First-principles data

AM05 run on Bi1 Hg1 Li2 in F-43m finished: lowest optical-branch frequency at the BZ center (negative for an imaginary mode) = 68.70 1/cm
PBEsol run on Ge5 Si3 in P3m1 (remark: doubtful: the gap is so narrow that the bands may be crossed or inverted) finished: calculated E_gap = 0.13 eV
GLLB-SC run on Ba1 Hf2 O6 Pb1 in P4/mmm, under an applied pressure of 5 GPa (remark: doubtful) finished: directional harmonic mean hole mass ⟨1/m_h*⟩⁻¹ = 1.515 mₑ
PET-OMAD-S+D3(BJ) (machine-learned potential) run on Ga2 S1 Se1 in P-6m2 finished: lowest optical-branch frequency at the BZ center (negative for an imaginary mode) = 24.83 1/cm
PBEsol run on As2 Nb1 in C2/m finished: V/N = 17.7 Å3/atom [measured: volume 18.01 Å³/atom (295 K, diffraction)]
LDA run on Hf3 O8 Zr1 in Amm2, +0.75% equibiaxial strain in (001) finished: calculated E_gap = 4.19 eV
PBEsol run on N2 Nb1 Ti1 in P4/mmm, uniaxially strained by +1.6% along [001] (remark: doubtful: the k-mesh, or the interpolation on it, may be too coarse) finished: density of states within about 0.2 eV of the Fermi energy = 0.470 states/eV per atom, Fermi-surface average of v_F = 7.538 10⁵ m/s
PBEsol run on Al3 Co4 Si1 in R3, (0001) in-plane biaxial strain of +1.6%, no out-of-plane cell relaxation (remark: doubtful) finished: elastic strain energy = 7.582 meV/atom, average in-plane stress (tensile positive) = 6.386 GPa
PET-MAD-S 1.6 (machine-learned potential) run on Cu2 Mg1 O4 Ti1 in C2/m finished: V/N = 11.3 Å3/atom
PET-OMat-S (machine-learned potential) run on CsGaS2-mC16 in C2/c, -1% uniaxial strain along [010] finished: V/N = 33.0 Å3/atom [measured: unstrained CsGaS2 (C2/c): volume 30.83 Å³/atom (diffraction)]
HSE06 run on Ba2 O6 Ru1 Sn1 in P4/mmm, uniaxially strained by +2% along [100] finished: calculated E_gap = 0.00 eV
PBE run on AgIn2 in I4/mmm, at 1 GPa finished: relative volume change = -2.006 %
SCAN run on Ni1 Si1 V1 in F-43m finished: calculated E_gap = 0.00 eV
PBE run on CrB-type SrSi in Cmcm finished: density of states within about 0.2 eV of the Fermi energy = 0.377 states/eV per atom, directionally averaged bare plasma frequency = 2.505 eV, direction-averaged ρλ = 35.89 10⁻¹⁶ Ω m²
PBE run on 8H-ZnS in P63mc finished: V/N = 20.2 Å3/atom [measured: volume 19.71 Å³/atom (8-layer polytype, diffraction)]
PBE run on Mo1 Se5 Te3 W3 in Pm (remark: doubtful) finished: directional harmonic mean hole mass ⟨1/m_h*⟩⁻¹ = 0.621 mₑ
PBEsol run on Zn3 Zr1 in P6_3/mmc finished: calculated density = 7.595 g/cc, ⟨d_NN⟩ = 2.697 Å, unit-cell parameter a = 5.810 Å, lattice constant c = 4.298 Å, average distance from the Zr site to its 12 nearest neighbors = 2.847 Å
PBE run on B2 N1 P1 in R3m, +1% equibiaxial strain in (0001) finished: (0001) out-of-plane strain = -0.233 %
EAM (force field) run on Au2 Pd1 Pt1 in P2/m, uniaxially strained by +1.5% along [100] finished: elastic strain energy = 0.925 meV/atom, uniaxial stress (+ tensile, − compressive) = 1.233 GPa
vdW-DF-C09 run on Nb2 S3 Se1 in P-3m1, ordered, space group P-3m1, 5% unlike pairs (remark: doubtful) finished: density of states within about 0.4 eV of the Fermi energy = 0.691 states/eV per atom
revPBE run on LuNi5 in P6/mmm, +1.2% biaxial strain in the (11-20) plane finished: density of states within about 0.2 eV of the Fermi energy = 1.011 states/eV per atom, spin polarization near E_F = -23.78 %, largest on-site spin moment = 0.354 μ_B
PBEsol run on Co3 Cu3 Hg1 Ni1 in P-6m2 finished: V/N = 12.0 Å3/atom
MACE-MPA-0 (machine-learned potential) run on In1 Li2 Pt1 in F-43m finished: V/N = 16.5 Å3/atom
PBE run on Hf1 O6 Pb2 Ti1 in R3m finished: effective mass of electrons = 1.29 mₑ